Computed values

In2MoO6 (P42/mnm), temperature: 300 by DFT-HSE06 -> BTE-predicted c-direction phonon thermal conductivity κph at 300 K in HSE06 5.57 W/m-K
La₄Zn₂O (I4/mmm) by DFT-r2SCAN -> r2SCAN λ⟨ω²⟩ with spin-orbit correction where applied 51 meV², electron-phonon-coupling-weighted log-average phonon energy 10.9 meV
NdAgZn₂ (Pnma) by DFT-r2SCAN -> bulk modulus 74 GPa
B20 RuGe by DFT-r2SCAN -> electronic contribution to the dielectric constant from r2SCAN 43.01
ScZr₂Sb (Cmcm) by Eliashberg theory (on r2SCAN's linear response, with PBEsol's spin-orbit correction) -> Sommerfeld constant from r2SCAN with any spin-orbit coupling correction included 11.86 mJ/(mol K²), r2SCAN superconducting critical temperature from the anisotropic Eliashberg equations with any spin–orbit coupling (SOC) correction applied 0.5 K, λ 0.42, r2SCAN superconducting transition temperature from isotropic Eliashberg theory including any spin-orbit correction 0.4 K, intrinsic London penetration depth from r²SCAN, with any correction for spin-orbit coupling 90 nm, ξ0 (clean limit, r2SCAN + any SOC correction) 624 nm
TlAsO2 (Pca21) by r2SCAN+rVV10 -> bulk modulus 25 GPa
V₃TcB₄ (Pmm2) by DFT-r2SCAN -> ΔHf -0.8 eV atom⁻¹
indium arsenide by r2SCAN+rVV10 with the gap of HSE06, with independent particles -> film extinction coefficient at 365 nm 1.44, n (film, λ = 365 nm) 3.12
Sc₂Si (Pnma) by DFT-PBEsol -> full-QHA αV/3 at 300 K (PBEsol) 11.0 ppm/°C, fraction of the positive contribution to thermal expansion canceled by modes with negative Grüneisen parameters at 300 K (PBEsol) 0.00 %
TiGaGe (Cmcm), (111) face by DFT-r2SCAN -> vacuum work function 4.2 eV
indium metaphosphate (P1̄) by DFT-HSE06 -> net magnetization 0.0 μB/atom
Sc₅AsSe₄ (Immm) by DFT-r2SCAN -> ΔHf -1.8 eV atom⁻¹
Ag2HgGeSe2S2 (Pmn21) by DFT-HSE06 -> average volume per atom 25 Å^3/atom
AlGeTe3 (P-31m) by r2SCAN+rVV10 -> density ρ 5.37 g cm⁻³, formation energy with respect to competing phases -2 meV atom⁻¹, atomisation energy per atom 3.36 eV atom⁻¹
Al₁₁O₁₅N (P1) by fully quasi-harmonic phonons in HSE06 (with r2SCAN's k-mesh correction) -> directionally averaged coefficient of linear thermal expansion at 300 K from HSE06 within the full quasiharmonic approximation 4.9 ppm/°C
Na2Pt3Ge (R-3m) by the bands' velocities (r2SCAN, with PBEsol's spin-orbit correction) -> r2SCAN plasma energy including any spin-orbit correction 3.70 eV
V₃Ga₂N (P4₁32) by DFT-r2SCAN -> shear elastic modulus 122 GPa, elastic modulus (E) 309 GPa
α-lithium aluminum hexahydride by DFT-HSE06 -> ΔHf -0.3 eV atom⁻¹; vs experiment: formation enthalpy -311 kJ/mol, or -0.3223 eV/atom (most negative of the experimental literature values in a review)
Cu₂CdSnTe₃Se (Cm), (010) face by DFT-r2SCAN -> γ_surf 0.5 J/m2
As2TeSe2 (C2/m), (40-1) surface by r2SCAN+rVV10 -> γ_surf 0.3 J/m2
1T-zirconium ditelluride by r2SCAN, intrinsic part, bands filled at 300 K -> σSH (r2SCAN) -26 ħ/e S/cm, SHC for spin along the spin-current direction (r2SCAN) 23 ħ/e S/cm
CsTeSe₃ (P2₁/c), (102̄) face by r2SCAN+rVV10 -> ionization potential (IP) 3.5 eV
CaNb₂O₄ (Pbcm) by DFT-HSE06 -> average volume per atom 12 Å^3/atom; vs experiment: volume 12.55 Å³/atom (diffraction)
delafossite cuprous ferrite (R3̄m), gap: HSE06, wavelength: 589, thickness: 100 by r2SCAN+U with independent particles and HSE06's gap, at long wavelengths -> zero-frequency IPA refractive index n(0) 2.50, long-wavelength birefringence in the independent-particle approximation 0.130